DFT results

Within r2SCAN, the (110) surface plane of Al1 Cu1 Ge1 in F-43m (slab thickness = 10.1 Å) is found to have an average nearest-neighbor distance of 2.464 Å, a slab thickness d between the centres of the outermost atoms of 8.343 Å and a minimum nearest-neighbour distance of 2.409 Å.
Within r2SCAN, the (001) surface plane of Co8 Mn1 in I4/mmm (slab thickness = 5.2 Å) is found to have a γ_surf of 2.4 J m-2.
Ba1 Mg5 Pt2 in Immm was studied in r2SCAN+SOC, where its V/N equals 24 Å^3/atom.
A neutral missing Y atom (V_{Y}) (site 1 of 2) in Cu2 Ge1 Sn1 Y2 in P3m1 (relative to the pure elements, supercell of 24 atoms) was studied in HSE06 (remark: doubtful: it includes the strain energy of another functional's geometry), where its formation energy E_f equals 3.8 eV.
A neutral missing Au atom (V_{Au}) in Au1 Sr2 in I4/mcm (supercell of 24 atoms, under gold-rich conditions) was studied in r2SCAN, where its formation energy E_f equals 1.8 eV.
The (110) surface plane of Cu2 Sc2 Sn1 in Cmmm (slab thickness = 15.8 Å) was studied in vdW-DF3-opt1 (remark: doubtful: it includes the strain energy of another functional's geometry), where its γ_surf equals 1.6 J m-2.
Within MACE-MPA-0 (machine-learned potential), a neutral missing O atom (V_{O}) in α-quartz silica in P3121 (supercell of 27 atoms, under oxygen-rich conditions) is found to have a formation energy E_f of 6.0 eV.
The (100) surface plane of Ba1 Mn1 P2 Rh1 in I-4m2 (slab thickness = 7.8 Å) was studied in MACE-MPA-0 (machine-learned potential), where its γ_surf equals 1.0 J m-2.
A 2D sheet of Ca1 F12 Sb2 in C2 (2 layers thick) was studied in rVV10, where its electron effective mass equals 0.94 m_0.
Within AM05, LiNbO3-type magnesium titanate in R3c is found to have a V/N of 10 Å^3/atom. Experiment gives MgTiO3 (R-3) a volume of 10.25 Å³/atom (diffraction).
Within PBEsol, the (001) surface of Ti6Ru5Ir in Immm (6.5 Å film) is found to have an electronic DOS in a window of about ±0.2 eV centered on the Fermi energy of 0.798 states/eV per atom.
Within r2SCAN, S substituting for P (S_{P}) in Ge1 Mg3 P4 Rb2 in C222 (1 out of 16) is found to have a substitution energy E_sub of -1.2 eV.